Formula, Symmetry, System, Functional, Remark, Result, experiment
magnesium silver aluminum telluride MgAgAlTe₃, "Cm, No. 8", -, DFT (PBEsol), -, effective mass of electrons 0.14 m_e, -
Ca-Pd-Cu compound Ca₂Pd₃Cu, "R3̄m, No. 166", -, hybrid DFT (HSE06), -, formation energy from the elements -0.7 eV per atom, -
Hg2GaAl, C2/m, on the lattice of Zn2GaAl, hybrid DFT (HSE06), -, lowest optical phonon frequency at Γ (imaginary shown as negative) 60.65 cm^-1, -
BaSrScSbO₆, "Cm, No. 8", -, PBE0-1/3, -, largest normal-mode wavenumber at the simulation cell's Brillouin-zone center 810.0 cm^-1, -
VN₂S₆, "R3, No. 146", (0001) in-plane biaxial strain of +2.25%, DFT-LDA, "doubtful: the cells may differ in a second way, such as a distortion that only some of them made, so their differences needn't come from the stated change", mean atomic volume 16 Å^3/atom, -
NiGaO3, P63/mmc, -, DFT (PBEsol), -, lowest optical phonon frequency at Γ (imaginary shown as negative) 89.81 cm^-1, -
galena (PbS), -, (111) in-plane biaxial strain of +2%, DFT (PBEsol), -, unit-cell edge length a 5.937 Å; theoretical density 7.603 g cm⁻³; mean NN distance 2.969 Å; shortest bond length from S to its first coordination sphere 2.969 Å; longest S bond length in the first coordination shell 2.969 Å; strain along the (111) plane normal -2.318 %, "PbS (galena, Fm-3m): a = 5.926 Å (synthetic, undoped); unstrained PbS (galena, Fm-3m): density 7.6 g/cm³"
C54 TiSi₂, "Fddd, No. 70", [100] axis strained uniaxially by +2.4%, optB86b-vdW, -, density of electronic states g(E) within roughly 0.2 eV on either side of the Fermi level 0.368 states/eV per atom, -
ordered Ta₀.₅Nb₀.₅, "Cmme, No. 67", -, HSEsol, without LO-TO splitting, highest optical phonon frequency at Γ 172 cm^-1, -
rubidium cesium gold phosphide RbCsAu₄P₂, "I4̄m2, No. 119", -, r2SCAN+D3(BJ)-ATM, -, mean atomic volume 32 Å^3/atom, -
KRb3AuICl2, Pm, -, r2SCAN+D3(BJ)-ATM, -, formation energy from the elements -1.7 eV per atom, -
wolframite NiWO₄, -, "(100) biaxial strain, ε_∥ = +3%, ε_⊥ = 0", hybrid DFT (HSE06), not the ground state, maximum spin magnetic moment on a single atom 1.779 μB; energy relative to the unstrained structure 22.73 meV atom⁻¹; avg. in-plane stress (+ = tension) 10.68 GPa, "NiWO4 (P2/c): ordered moment 2.25 μB (for Ni, by neutron diffraction, on a single crystal)"
ordered InP₀.₅As₀.₅, "Pmn2₁, No. 31", -, DFT (PBEsol), without LO-TO splitting, highest optical phonon frequency at Γ 316 cm^-1, -
ordered PtS₁.₅Te₀.₅, "P3m1, No. 156", -, rVV10, -, density of electronic states g(E) within roughly 0.2 eV on either side of the Fermi level 0.229 states/eV per atom, -
Hf-V-W compound Hf₂V₂W₃, "R3̄m, No. 166", -, SevenNet-0 (machine-learned potential), -, lowest optical phonon frequency at Γ (imaginary shown as negative) 36.74 cm^-1, -
Ti3MoAl2, P-3m1, -, DFT (r2SCAN), -, formation energy from the elements -0.4 eV per atom, -
Ga₂Al₂Sb₃As, "Pmm2, No. 25", -, DFT (r2SCAN), -, hole conductivity effective mass (directional harmonic mean) 0.138 m_e, -
Ta-Mo-Pd compound Ta₂MoPd, "P4/mmm, No. 123", -, PET-MAD-S 1.6 (machine-learned potential), -, G_H 64.50 GPa; Young's modulus E in the Hill approximation 174.4 GPa; stiffness matrix element C11 261.0 GPa; stiffness matrix element C12 186.3 GPa; stiffness matrix element C13 155.2 GPa; stiffness matrix element C33 256.1 GPa, -
BaLa2Ag, P4mm, -, AM05, -, formation energy from the elements 0.0 eV per atom, -
CaGe₄O₉, "C2, No. 5", (010) in-plane biaxial strain of +1%, DFT (r2SCAN), -, longest Ca bond length in the first coordination shell 2.594 Å; strain along the (010) plane normal -0.930 %, -
Ca₃GeO₅, "P4̄3m, No. 215", -, DFT (PBEsol), -, lowest optical phonon frequency at Γ (imaginary shown as negative) 150.2 cm^-1; ⟨ε_∞⟩ 3.620; directionally averaged long-wavelength refractive index 1.903; double refraction (n_e − n_o) 0.000, -
pyrochlore Lu₂Hf₂O₇, "Fd3̄m, No. 227", -, DD-RSH-CAM, -, calculated band gap 5.5 eV, -
Nb-W-Pd compound NbW₂Pd₃, "P4/mmm, No. 123", -, PET-OMat-S (machine-learned potential), -, G_H 103.0 GPa; Young's modulus E in the Hill approximation 266.1 GPa; stiffness matrix element C11 443.0 GPa; stiffness matrix element C12 76.64 GPa; stiffness matrix element C13 130.0 GPa; stiffness matrix element C33 361.1 GPa, -
Hf₃TiCN₃, "P3m1, No. 156", -, DFT (r2SCAN), -, ab-plane electron-phonon resistivity at 300 K 42.00 μΩ cm; ρ_ph(300 K) along c 18.75 μΩ cm; total EPC strength λ 0.555; electron mean free path at 300 K 5.423 nm, -
hafnium tantalum vanadium carbide Hf₂Ta₃VC₆, "P3m1, No. 156", -, hybrid DFT (HSE06), -, calculated band gap 0.0 eV, -
GaB₄As₃PSb, "P1, No. 1", [100] axis strained uniaxially by -2.4%, DFT (PBEsol), -, lowest optical phonon frequency at Γ (imaginary shown as negative) 143.6 cm^-1; ⟨ε_∞⟩ 11.45; directionally averaged long-wavelength refractive index 3.384, -
LiCu₂VS₃Se, "Cm, No. 8", -, DFT (PBEsol), -, mean atomic volume 21 Å^3/atom, -
Ba-Lu-Pd-Ga compound BaLuPd₂Ga₂, "P3̄m1, No. 164", -, PET-MAD-S 1.6 (machine-learned potential), -, lowest optical phonon frequency at Γ (imaginary shown as negative) 54.36 cm^-1, -
strontium hafnium oxide SrHfO₃, "R3c, No. 161", lattice parameters set to CaHfO₃ values, DFT (PBEsol), -, lowest optical phonon frequency at Γ (imaginary shown as negative) -86.90 cm^-1; ⟨ε_∞⟩ 4.484; directionally averaged long-wavelength refractive index 2.118; double refraction (n_e − n_o) -0.001, -
CdHgTe2, Pmn21, -, DFT (PBEsol), -, mean atomic volume 34 Å^3/atom, -
SrLaPTe, "R3m, No. 160", -, DFT (PBEsol), doubtful, total (electronic + ionic) dielectric constant 19, -
mercury cadmium zinc telluride HgCd₃ZnTe₅, "R3m, No. 160", -, DFT (r2SCAN), -, theoretical density 6.071 g cm⁻³; mean NN distance 2.782 Å; unit-cell edge length a 4.574 Å; c lattice constant 56.20 Å; mean distance d_avg of the 4 nearest atoms from the Hg site 2.829 Å, -